First-principles data

formula	symmetry	case	experiment	method	remark	result
SrSi2	P-3m1	-	-	WC	-	c13 31.88 GPa; c33 69.17 GPa; c44 45.22 GPa; ν (Hill average) 0.249; isotropic aggregate VP 5.492 km s⁻¹; shear sound speed (polycrystalline) 3.173 km s⁻¹
γ-dimagnesium silicate	-	-2% biaxial strain in the (001) plane	-	PET-OMat-S (machine-learned potential)	-	strain energy per atom 8.617 meV per atom; mean in-plane stress σ∥ (positive = tensile) -7.395 GPa
rhombohedral CHfN4V4	R3m	-	-	r2SCAN	-	volume per atom 9.3 Å³/atom
BaAl2	Fd-3m	on the lattice of CaAl2	-	r2SCAN	-	ν (Hill average) 0.248; isotropic aggregate VP 5.693 km s⁻¹; shear sound speed (polycrystalline) 3.294 km s⁻¹; θD from elastic constants 393.2 K
TaTiCo6Al4	Pmm2	-	-	PBE	-	maximum first-shell bond length around tantalum 2.560 Å
monoclinic Ge3PbSe4	Pm	-	-	r²SCAN+rVV10	-	distance from lead to the closest atom in its first coordination shell 2.865 Å; maximum first-shell bond length around lead 3.537 Å
monoclinic ordered Mg0.5Zn0.5O	Cm	+3% biaxial strain in the (001) plane, other dimensions held	-	rigid-ion Morse (force field)	-	strain energy per atom 17.99 meV per atom; mean in-plane stress σ∥ (positive = tensile) 7.574 GPa
ordered W0.5Mo0.5O3	-	two-dimensional (2D) nanosheet	-	PW91	doubtful	EA 8.73 eV
orthorhombic BrCsGeI2	Fmmm	-	-	SCAN	doubtful: it includes the strain energy of another functional's geometry	ΔE relative to the Pmmm configuration 11.15 meV per atom
monoclinic S8Ti5	C2/m	+2.4% biaxial strain in the (001) plane, other dimensions held	-	GFN1-xTB (tight binding)	doubtful: it relaxed to a cell whose proportions differ from the given one's by over 8%	D(E) averaged from about 0.4 eV below to about 0.4 eV above EF 1.587 states/eV per atom; strain energy per atom 10.20 meV per atom; mean in-plane stress σ∥ (positive = tensile) 3.164 GPa
tetragonal CSi3	P-4m2	-	-	PBEsol	-	lowest ω_opt(Γ) (< 0 if imaginary) 174.3 cm⁻¹
tetragonal lutetium orthotantalate (LuTaO4)	P-4m2	at 15 GPa	LuTaO4 (P2/c) at ambient pressure: volume = 11.92 Å³/atom (diffraction)	PET-OMAD-S (machine-learned potential)	-	volume per atom 10.2 Å³/atom
monoclinic Ge2InSbTe5	Cm	+4.5% biaxial strain in the (100) plane	-	PBE	doubtful: the gap is so narrow that the bands may be inverted	effective mass of electrons 0.17 m₀
orthorhombic NbO4V	Cmmm	-3% uniaxial strain along [100]	-	PBEsol	-	D(E) averaged from about 0.2 eV below to about 0.2 eV above EF 0.680 states/eV per atom; spin polarisation near the Fermi level 86.19 %; max. atomic spin moment ms 1.551 μB; strain energy per atom 14.28 meV per atom; σ (uniaxial, tension positive) -11.97 GPa
cubic rubidium tin triiodide (RbSnI3)	Pm-3m	-	-	PBE+SOC	-	Hill shear modulus 6.65 GPa; Young's modulus (Voigt–Reuss–Hill average) 17.35 GPa; c11 35.26 GPa; c12 4.48 GPa; c44 3.49 GPa; ν (Hill average) 0.304
MgMn6Ga3As3	P-6m2	-	-	PBEsol	-	computed bandgap 0.00 eV
tetragonal BaCaO6Ti2	I4mm	on the lattice of BaSrTi2O6	-	PBE	-	nearest-neighbor distance averaged over all atoms 2.038 Å; Ca-site bond length averaged over the 12 nearest neighbours 2.860 Å
hexagonal PtSTe	P-6m2	-	-	PBE	-	D(E) averaged from about 0.2 eV below to about 0.2 eV above EF 0.565 states/eV per atom
orthorhombic CoLuRh	Imma	+3% biaxial strain in the (001) plane	-	r2SCAN	-	D(E) averaged from about 0.2 eV below to about 0.2 eV above EF 0.583 states/eV per atom; spin polarisation near the Fermi level -34.94 %; max. atomic spin moment ms 1.784 μB
InSbTe3	-	two-dimensional (2D) nanosheet	-	PBEsol	doubtful	work function φ 5.23 eV
anatase TiO2	I41/amd	+2% uniaxial strain along [001]	unstrained TiO2 (I41/amd): volume = 11.36 Å³/atom (diffraction)	PBE	-	volume per atom 11.8 Å³/atom
CrVS4	P-6m2	-0.75% biaxial strain in the (0001) plane	-	LDA	-	D(E) averaged from about 0.2 eV below to about 0.2 eV above EF 0.482 states/eV per atom; max. atomic spin moment ms 0.001 μB
monoclinic PtSi4Ti2Zr	Pm	-	-	PBE	-	D(E) averaged from about 0.2 eV below to about 0.2 eV above EF 0.577 states/eV per atom
orthorhombic ordered SnS0.6Se0.4	Imm2	-	-	HSE06	-	computed smallest valence-to-conduction band gap at the same k-point 0.313 eV
monoclinic ordered Sc0.75In0.25N	C2/m	+1% biaxial strain in the (001) plane	-	PBEsol	-	cell parameter a 10.66 Å; cell length b 3.235 Å; c lattice constant 5.496 Å; ρ 5.443 g/cm^3; nearest-neighbor distance averaged over all atoms 2.217 Å; distance from indium to the closest atom in its first coordination shell 2.303 Å
hexagonal BeS2Sn	P-6m2	-	-	PW91	-	harmonic mean of the directional hole effective masses 1.264 m₀
Sn2SeTe	R-3m	at 6 GPa	-	PBEsol	-	cell parameter a 4.205 Å; c lattice constant 20.36 Å; ρ 7.094 g/cm^3; nearest-neighbor distance averaged over all atoms 2.928 Å; distance from tellurium to the closest atom in its first coordination shell 3.035 Å; maximum first-shell bond length around tellurium 3.035 Å
trigonal AlB3N2P2	P3m1	-	-	RPBE	-	harmonic mean of the directional hole effective masses 0.391 m₀
half-Heusler FeSbTa	-	+0.5% biaxial strain in the (001) plane	-	PBEsol	-	harmonic mean of the directional hole effective masses 0.952 m₀; strain energy per atom 1.003 meV per atom; mean in-plane stress σ∥ (positive = tensile) 1.954 GPa
monoclinic ordered VSe0.5S0.5	C2/m	-	-	PBEsol	-	volume per atom 14.0 Å³/atom
monoclinic Ga8S2Se3Te3	Pm	-	-	PBE+D3(BJ)	-	formation energy per atom -0.49 eV/atom
CuAlI4	-	sheet, +0.5% biaxial strain in its plane	-	PBE+D3(BJ)	-	effective mass of electrons 0.61 m₀